Computed values

Li2VF6 (P42/mnm)
functional: r2SCAN+U
shear modulus of elasticity: 34 GPa
Young's modulus E: 85 GPa

Ca2AsI (R-3m, #166)
functional: r2SCAN
shear modulus of elasticity: 22 GPa
Young's modulus E: 53 GPa

Ra4OF6 (P4_2/nmc, #137)
functional: r2SCAN
shear modulus of elasticity: 18 GPa
Young's modulus E: 47 GPa

zinc blende GaN (F-43m, #216)
functional: r2SCAN+rVV10
shear modulus of elasticity: 112 GPa
Young's modulus E: 284 GPa
measured: GaN (F-43m): Young's modulus 293 GPa (film, Berkovich nanoindentation); GaN (P63mc): shear modulus 118 GPa